As measured, CdAl2S4 (I-4) has a band gap of 3.82 eV (single crystal, 295 K, transmittance and reflectance). When defect chalcopyrite CdAl2S4 (space group I-4) is calculated with HSE06@PBE, the calculated widest gap near the Fermi level is 4.017 eV and the calculated gap between filled and empty levels is 4.017 eV.
We ran GGA-PBE on tantalum at the hafnium position (TaHf) in a sheet of HfSTe₃W (16.7% Ta) and found that its density of states within about 0.4 eV of the Fermi level is 0.506 states/eV per atom.
We ran GGA-PBE on ilmenite-type LiNbO₃ (101̄1) (space group R3̄) (4.3 Å film) and found that its mean distance to the nearest neighbour is 1.865 Å, its distance between the film's outermost nuclei is 3.578 Å and its shortest distance between two atoms is 1.778 Å.
When carbon at the germanium position (CGe) (site 2 of 3) in Ge₅Si₃Sn₂ (space group C2) (20% C) is calculated with HSEsol, the calculated widest gap near the Fermi level is 0.746 eV and the calculated gap between filled and empty levels is 0.746 eV.
When Si substituting for As in K4HgPAs (space group R3m) (1 in 4) is calculated with GGA-PBE, the calculated widest gap near the Fermi level is 0.498 eV and the calculated gap between filled and empty levels is 0.000 eV.
We ran GGA-PBEsol on HfZr₃ (0001) (space group P6₃/mmc) (10.2 Å film) and found that its work function is 4.34 eV.
When MgO₅Zn₄ (space group I4̄) is calculated with GGA-PBEsol, the lattice constant a is 7.196 Å and the lattice constant c is 4.552 Å.
When CN₂Ti₃ (101̄0) (space group P3̄m1) (5.2 Å film) is calculated with revPBE, the work function is 3.36 eV.
We ran r2SCAN+rVV10 on mercury at the aluminum position (HgAl) in AlIn₂N₃ (space group P3m1) (1 in 4) and found that its calculated gap between filled and empty levels is 0.000 eV.
When tungsten at the titanium position (WTi) in anti-CdI2-type OTi₂ (space group P3̄m1) (12.5% W) is calculated with GGA-PBE, the lattice constant a is 2.970 Å, the lattice constant c is 4.843 Å, the mean distance from the doped site to its 3 nearest neighbours is 2.236 Å and the change in volume per atom is 0.071 %.
We ran WC on a free-standing 2D crystal of GaS and found that its electron affinity is 3.81 eV.
When Co (cubic close-packed (fcc), nanocrystalline, Fm-3m) is measured, the ordered moment is 1.8 μB (film, 21.6 nm, for Co, 300 K, SQUID magnetometry). We ran GGA-PBEsol on β-Co and found that its density of states within about 0.2 eV of the Fermi level is 1.144 states/eV per atom, its mean Fermi velocity is 3.727 10⁵ m/s, its spin polarisation near the Fermi level is -73.64 % and its largest spin moment on one atom is 1.585 μB.